Calculated properties

trigonal YInGa2O6 (P-3m1), biaxial ε∥ = -1.5%, (0001) plane; PBEsol; lattice strain perpendicular to the (0001) planes 1.647 %
rhombohedral VMn3Al2 (R-3c); PBE; mean atomic volume 12.8 A^3/atom
rhombohedral GaInO3 (R32); SevenNet-0 (machine-learned potential); formation energy per atom -1.68 eV per atom
orthorhombic ordered W0.5Mo0.5 (Ama2), [010] axis strained uniaxially by +1.2%; r2SCAN; maximum first-shell bond length around tungsten 3.122 Å; mean strain normal to the load axis -0.406 %
MgZnO2 (P3m1), -2% biaxial strain in the (10-10) plane; PBEsol (remark: doubtful); harmonic average of the effective mass of holes over crystal directions 0.744 m0
Ruddlesden-Popper Sr2HfO4 (I4/mmm); LAK; calculated minimum direct band gap 4.657 eV
Ca2HfRuO6 (C2/m); HSEsol; maximum site-projected spin moment 1.218 Bohr magnetons
trigonal HfSSe (P3m1), [1-100] axis strained uniaxially by -0.75%; GW (G0W0 from PBE); calculated energy gap 1.18 eV
tetragonal ordered Ba0.5Sr0.5Si2 (I-4m2), ε_biax = +1.5% in the (001) plane, all other strains zero; PET-OMAD-S (machine-learned potential); energy difference ΔE with respect to the unstrained lattice 3.366 meV atom⁻¹; direction-averaged in-plane stress σip (positive for tension) 1.467 GPa
rhombohedral ordered Ge0.6Si0.4 (R3m); PBE (remark: doubtful); me* 0.07 m0
tetragonal AuNi2 (I4/mmm); PBEsol; calculated energy gap 0.00 eV
hexagonal Hf3In2Ga3 (P-6m2); PET-OMat-S (machine-learned potential) (remark: without LO-TO splitting); highest-frequency Γ mode without LO–TO splitting 194 cm⁻¹
triclinic CuC2N2S2 (P-1); LDA; mean atomic volume 15.6 A^3/atom; vs experimental value: volume = 17.25 Å³/atom (300 K, diffraction)
triclinic La5Os3FeO16 (P-1); PBE+U; magnetic moment per atom 0.04 Bohr magnetons per atom
CsMnCl3 (R-3m); PBEsol (remark: not the ground state); me* 1.43 m0
rhombohedral ordered In0.25Ga0.5Al0.25Sb (R3m), biaxial ε∥ = +3%, (0001) plane; r2SCAN; mean atomic volume 32.0 A^3/atom
WMoS4 (Pm), +2.25% biaxial strain in the (001) plane; rev-vdW-DF2; me* 0.56 m0
orthorhombic gold(II) fluoride (Pbca); rVV10; mean density of states in a window of roughly ±0.4 eV centred on EF 0.446 states/eV per atom; ω_max(Γ) of the simulation cell 458.1 cm⁻¹
AgMn6VO12 (R-3); PBE+U; formation energy per atom -1.89 eV per atom
tetragonal Hf4N3 (I4/mmm), [001] axis strained uniaxially by -1.5%; PBEsol; a 4.502 Å; c-axis lattice parameter 8.896 Å; calculated density 13.92 g/cc; avg. NN distance rNN 2.189 Å; min. Hf–1NN distance 2.143 Å; maximum first-shell bond length around hafnium 2.253 Å
trigonal TaNb5CN5 (P3m1); r²SCAN+rVV10; mean density of states in a window of roughly ±0.4 eV centred on EF 0.427 states/eV per atom
thortveitite-type YDS; PBEsol; a 6.858 Å; b-axis length 8.965 Å; c-axis lattice parameter 4.737 Å; calculated density 4.030 g/cc; avg. NN distance rNN 1.745 Å; β (conventional cell) 101.8 degrees; vs experimental value: a = 6.9, b = 8.98, c = 4.72 Å (on the paper's own axes), density = 4.02 g/cm³ (β, theoretical (X-ray) density)
trigonal ordered Cd0.5Mg0.5Te (P3m1); PBEsol; lowest optical phonon frequency at Γ (imaginary shown as negative) 31.36 cm⁻¹
orthorhombic silicon(IV) selenide; GLLB-SC; me* 0.71 m0